[DFT (PBEsol)] O9Sn2Sr3Ti (No. 164): mean atomic volume = 12.8 A^3/atom
[r2SCAN+rVV10] VTiB2 (Amm2), at 10 GPa: mean atomic volume = 9.3 A^3/atom
[rVV10] PSe4Y (No. 2), pressure: 1.5 GPa: mean atomic volume = 25.8 A^3/atom
[PET-OMat-S (machine-learned potential)] atokite (Pd3Sn), ε_biax = +3.6% in the (001) plane: mean atomic volume = 16.9 A^3/atom [measured: unstrained Pd3Sn (Pm-3m): volume = 15.61 Å³/atom (diffraction)]
[DFT (PBEsol)] SrTbZn2Ga2 (P-3m1): mean atomic volume = 21.6 A^3/atom
[DFT-LDA] ZrTiGe2O8 (I-4): mean atomic volume = 9.7 A^3/atom
[PET-MAD-S 1.6 (machine-learned potential)] half-Heusler RhSbZr: mean atomic volume = 20.8 A^3/atom
[WC] BiF6K2Li (No. 148): mean atomic volume = 15.7 A^3/atom
[r2SCAN meta-GGA] N5Nb4V (No. 38): mean atomic volume = 10.4 A^3/atom
[HSE06+D3(BJ)] ordered Nb2Te0.25S0.75 (No. 107): mean atomic volume = 17.1 A^3/atom
[DFT (PBEsol)] Ag2ScBSe4 (I-4): mean atomic volume = 22.4 A^3/atom
[HSEsol+SOC] LuOsSi3 (No. 107): mean atomic volume = 16.5 A^3/atom
[DFT (PBEsol)] ordered Mg0.375Hg0.125Zn0.5Te (No. 156): mean atomic volume = 30.7 A^3/atom
[DFT-LDA] GaMgPd2 (No. 123): mean atomic volume = 14.5 A^3/atom
[HSE06+D3(BJ)] GaInS2Se (No. 36), ε_[010] = -2.25%, uniaxial: mean atomic volume = 22.1 A^3/atom
[PET-MAD-S 1.6+D3(BJ) (machine-learned potential)] Cs2Na2Mg4As3P (I4mm), at 4 GPa: mean atomic volume = 24.3 A^3/atom
[HSE06 hybrid DFT] Au2InSb (No. 1): mean atomic volume = 21.9 A^3/atom
[DFT (PBEsol)] BeZnSe2 (Pmc21): mean atomic volume = 19.5 A^3/atom
[PET-OMAD-S (machine-learned potential)] HfZr3Pd8 (Immm): mean atomic volume = 16.7 A^3/atom
[PET-OMat-S (machine-learned potential)] LaNRu2Si2 (No. 139): mean atomic volume = 16.2 A^3/atom
[BLYP] AuBaCu (No. 187): mean atomic volume = 28.2 A^3/atom
[SCAN+rVV10] Al2InP2Sb (No. 44): mean atomic volume = 24.4 A^3/atom
[DFT (PBEsol)] YPd2Sn (Fm-3m), at 2.5 GPa: mean atomic volume = 18.4 A^3/atom [measured: YPd2Sn (Fm-3m) at ambient pressure: volume = 18.81 Å³/atom (diffraction)]
[HISS] Rh2PdSi2 (P4/mbm): mean atomic volume = 13.1 A^3/atom
[PET-OMat-S (machine-learned potential)] thorium nitride bromide (ThNBr) (No. 129) (remark: doubtful: it relaxed to a cell whose proportions differ from the given one's by over 8%): mean atomic volume = 24.5 A^3/atom
[AM05] copper germanium telluride (Cu2GeTe3) (No. 157): mean atomic volume = 26.6 A^3/atom
[vdW-DF3-opt2] CdCl2F2Rb2 (No. 139): mean atomic volume = 23.5 A^3/atom
[vdW-DF2] BaSeO3 (P21/m): mean atomic volume = 19.1 A^3/atom
[DFT-LDA] CsBiSTe (R3m): mean atomic volume = 33.7 A^3/atom
[r2SCAN meta-GGA] Cd2STe (Pmn21), at 1 GPa: mean atomic volume = 29.3 A^3/atom
[r2SCAN+rVV10] CaZrN2 (R-3m), at 4.5 GPa: mean atomic volume = 12.9 A^3/atom
[HSE06 hybrid DFT] Cu2AlSi (Fm-3m): mean atomic volume = 13.5 A^3/atom